Computed values

r²SCAN gives Li1 P1 S1 Sn1 in Pca2₁ a cell volume per atom of 23.3 Å3/atom.
r2SCAN+rVV10 predicts that As1 Au1 Hg1 in Imma has a crystallographic density D_x of 11.65 g/cm^3, a cohesive energy of 2.51 eV/atom and a density of states at the Fermi energy of 0.067 per eV per atom.
r²SCAN predicts that Ba1 Cu1 F7 Zn1 in P2₁/m has a crystallographic density D_x of 5.03 g/cm^3 and a cohesive energy of 4.11 eV/atom.
r²SCAN predicts that Be8 Fe4 Sc1 in I4/mmm has a formation enthalpy of -0.16 eV/atom.
r²SCAN gives LaY2GaO6 in Cc a calculated bandgap energy of 4.36 eV.
r²SCAN gives Co4 La1 Ru1(100) in Cmmm an E_vac − E_F of 3.81 eV.
r²SCAN predicts that Ca4 Cl1 F1 N2 in R3̄m has a total magnetic moment per atom of 0.00 μB/atom.
r²SCAN predicts that ScPdAs in F-43m has a bulk elastic modulus of 118 GPa.
r²SCAN predicts that In1 N5 Zr3 in P6₃mc has a formation enthalpy of -1.35 eV/atom.
HSEsol predicts that Br1 Cl5 Cs2 Sb1 in I4₁/amd has a calculated bandgap energy of 0.68 eV.
r2SCAN+rVV10 gives Fe₂Re₄O₁₆(O₂)·12H₂O in P1̄ a crystallographic density D_x of 3.46 g/cm^3, a decomposition energy ΔE_d (compound minus competing phases) of 24 meV/atom and a cohesive energy of 4.32 eV/atom.
r2SCAN+rVV10 predicts that NbMoMn3P5 in P3m1 has a maximum atomic magnetic moment μ_max of 2.89 μB, a volume magnetization μ_0M of 0.18 T, an abs(P(E_F)) of 2 % and a ferromagnetic stabilization energy relative to the lowest competing magnetic order of -16 meV per magnetic atom.
r2SCAN+rVV10 gives Al1 Be2 N4 Nb1 in I4̄2m a modulus of rigidity (G) of 95 GPa and a Young's modulus E of 245 GPa.
r²SCAN gives hafnium titanate in I4₁md (no spin) a crystallographic density D_x of 7.00 g/cm^3 and a cohesive energy of 7.25 eV/atom. When HfTiO4 (Pbcn) is measured, the density is 7.21 g/cm³.
r²SCAN gives Ba1 Ca2 F4 H1 Mn1 P1 in R3m a crystallographic density D_x of 3.65 g/cm^3 and a cohesive energy of 4.63 eV/atom.
r²SCAN predicts that magnesium telluride in F4̄3m has a crystallographic density D_x of 3.73 g/cm^3, a decomposition energy ΔE_d (compound minus competing phases) of -525 meV/atom and a cohesive energy of 3.05 eV/atom. In experiments on MgTe (phase not stated), the cohesive energy is 2.86 eV per atom (heats of formation). In experiments on MgTe (wurtzite, P63mc), the density is 3.86 g/cm³ (calculated (X-ray) density).
r2SCAN+rVV10 predicts that Al2 S1 Te2 in Cmc2₁ has a cell volume per atom of 28.8 Å3/atom.
HSE gives ilmenite-type ZnSiO3 in R-3 a cell volume per atom of 9.0 Å3/atom. As measured, ZnSiO3 (C2/c) has a volume of 11.05 Å³/atom (diffraction).
LDA+U gives Mn3 O5 Y1 in R3m a GBT spin-spiral twist rate of 363 ° per nm.
r²SCAN predicts that Ba2 Mo1 S4 in Pnma has a maximum atomic magnetic moment μ_max of 1.03 μB, a volume magnetization μ_0M of 0.00 T and a ferromagnetic stabilization energy relative to the lowest competing magnetic order of -12 meV per magnetic atom.
r²SCAN predicts that Mo2 O4 Sr1 in P1̄ has a cell volume per atom of 12.7 Å3/atom.
r2SCAN+U gives Co1 O6 Ru1 Zr1 in P312 a formation enthalpy of -2.01 eV/atom.
r²SCAN gives Ga2 Mg1 O2 in P3̄m1 a cell volume per atom of 13.6 Å3/atom.
r2SCAN+U predicts that KMgFe(PO4)2 in P21/c has a modulus of rigidity (G) of 36 GPa and a Young's modulus E of 91 GPa.